Computed values

Formula  Space group  Functional  Remark  Formation energy [eV/atom]  measured
ZrCu₂Ga  Fm3̄m  WC  -  -0.32  -
WRh₆Sn  P4/mmm  optB86b-vdW  doubtful: it includes the strain energy of another functional's geometry  -0.32  -
ScPdCoGa  F4̄3m  LAK  not the ground state  -0.57  -
BaSi2  I41/amd  r2SCAN-L  -  -0.36  BaSi2 (Pnma): formation enthalpy -140 kJ/mol (powder, Knudsen effusion vapour pressures)
Nb₅MoSn₂  P4̄m2  DFT-LDA  doubtful: it includes the strain energy of another functional's geometry  -0.20  -
YSc₂Rh₃  P4/mmm  GGA-PBEsol  -  -0.92  -
CaIr₂SiPb  I4mm  vdW-DF-cx  -  -0.46  -
InGa₂BN₄  R3m  HSE  -  -0.16  -
Co₂Cu₂Al  I4/mmm  PET-OMat-S (machine-learned potential)  -  -0.07  -
Cs₂SiCl₄Br₂  I4/mmm  DFT-LDA  -  -1.76  -
Rb₂HfCl₄Br₂  I4/m  optB88-vdW  -  -2.20  -
Y₃RuAl₃Sn₂  P6̄2m  GGA-PBEsol  -  -0.72  -